Simulation summary

MgCu₂GeSe₄ in I4̄2m, +3% [001] uniaxial strain
functional: DFT (r2SCAN)
remark: without LO-TO splitting
maximum zone-center phonon frequency (no LO-TO splitting): 296 cm^-1

Mo₄Si₃Ge in C2/m
functional: DFT (LDA)
remark: doubtful: it includes the strain energy of another functional's geometry
formation enthalpy: -0.19 eV per atom

Ru5Ge in P2/m
functional: PET-OMat-S (machine-learned potential)
max. Γ phonon freq. (computed cell): 237.7 cm^-1

Ba2LaNbO6 in C2/m
functional: DFT (PBEsol)
average volume per atom: 15.8 A^3/atom
experiment: volume = 16.10 Å³/atom (diffraction)

Ag₂B₂SeTe₃ in C2
functional: DFT (PBEsol)
remark: without LO-TO splitting
maximum zone-center phonon frequency (no LO-TO splitting): 556 cm^-1

Bi₂Si₂O₇ in C2/m
functional: r2SCAN+D3(BJ)-ATM
average volume per atom: 13.7 A^3/atom

Cs₄Pt₂S₂TeSe in Cm, external pressure of 6 GPa
functional: DFT (PBEsol)
remark: doubtful
mean electronic dielectric constant ε∞: 7.306
directionally averaged long-wavelength refractive index: 2.703

ZrSnPt₆ in Fm3̄m
functional: DFT (LDA)
DOS within ~0.4 eV of EF: 0.271 states/eV per atom
alloy formation enthalpy from the Pm3̄m parent compounds ZrPt₃ and SnPt₃: 32.67 meV atom⁻¹

TaN in P6₃/mmc
functional: r2SCAN+rVV10
average volume per atom: 10.6 A^3/atom
experiment: volume = 9.89 Å³/atom (diffraction)

Na2SO4 in I-42m
functional: DFT (r2SCAN)
frequency of the lowest Γ-point optical mode (negative values denote imaginary frequencies): 80.67 cm^-1
mean electronic dielectric constant ε∞: 1.924
directionally averaged long-wavelength refractive index: 1.387
birefringence Δn (ne − no): 0.002
experiment: Na2SO4 (Fddd): refractive index = 1.48 (at 589 nm, single value); Na2SO4 (thenardite, Fddd): size of the birefringence = 0.015 (single crystal, at 589 nm)

AlHfPtPd in F4̄3m
functional: vdW-DF-cx
DOS within ~0.2 eV of EF: 0.547 states/eV per atom
avg. Fermi velocity vF: 5.043 10⁵ m/s

Zn₂SnS₄ in I4̄2m
functional: PET-OMat-S (machine-learned potential)
Hill-averaged shear modulus GH: 22.01 GPa
modulus of elasticity (Hill average): 54.66 GPa
elastic stiffness coefficient c11: 50.93 GPa
elastic stiffness coefficient c12: 23.17 GPa
elastic stiffness coefficient c13: 28.29 GPa
elastic stiffness coefficient c33: 57.72 GPa

Co₄Ni in I4/m
functional: PBEsol+DMFT
maximum long-time d-shell magnetic moment in the paramagnetic phase: 0.885 Bohr magnetons
maximum short-time (τ = 0) d-shell moment: 1.647 Bohr magnetons
quasiparticle mass enhancement 1/Z: 2.452

defect chalcopyrite MnGa₂Se₄, biaxially strained by -3.6% in the (001) plane
functional: PBEsol+DMFT
theoretical band-gap energy: 1.86 eV
experiment: unstrained MnGa2Se4 (defective chalcopyrite, I-4): band gap = 2.67 eV (single crystal, 0 K, temperature-dependent optical absorption)

BiInO₃ in Pna2₁, biaxially strained by +2.4% in the (001) plane, cell otherwise fixed
functional: mBEEF
theoretical lowest direct band-gap energy E_dir: 3.350 eV

LiHfPtGa in F-43m
functional: DFT (PBEsol)
formation enthalpy: -0.84 eV per atom

GeSi₃ in P4̄m2
functional: hybrid DFT (HSE06)
theoretical band-gap energy: 0.96 eV

Sc₂HfTe₄ in Cmmm, biaxially strained by +2% in the (001) plane, cell otherwise fixed
functional: DFT (r2SCAN)
mean nearest-neighbour distance: 2.938 Å
minimum first-shell coordination distance d_min of Te: 2.926 Å
maximum first-shell bond length around tellurium: 2.970 Å

CsKBiF₆ in P3m1
functional: DFT (PBEsol)
theoretical band-gap energy: 0.00 eV

GaAs, +2.4% [111] uniaxial strain
functional: DFT (LDA)
total energy per atom referenced to zero strain: 5.335 meV atom⁻¹
longitudinal stress in uniaxial tension (+) or compression (−): 3.167 GPa

Ni2AuCd in P4/mmm, +1% uniaxial strain along [100], other dimensions held
functional: WC
DOS within ~0.2 eV of EF: 1.028 states/eV per atom
avg. Fermi velocity vF: 2.777 10⁵ m/s

Ti₂MoNbRu₄ in P4/mmm
functional: DFT (PBEsol)
frequency of the lowest Γ-point optical mode (negative values denote imaginary frequencies): 89.82 cm^-1

Lu₂Ga₂SiGe₃O₁₄ in C2/m
functional: DFT (r2SCAN)
remark: doubtful
hole effective mass (harmonic mean over directions): 1.562 m_e

KLaHf2O6 in C2/m
functional: DD-r2SCANH+SOC
theoretical lowest direct band-gap energy E_dir: 6.681 eV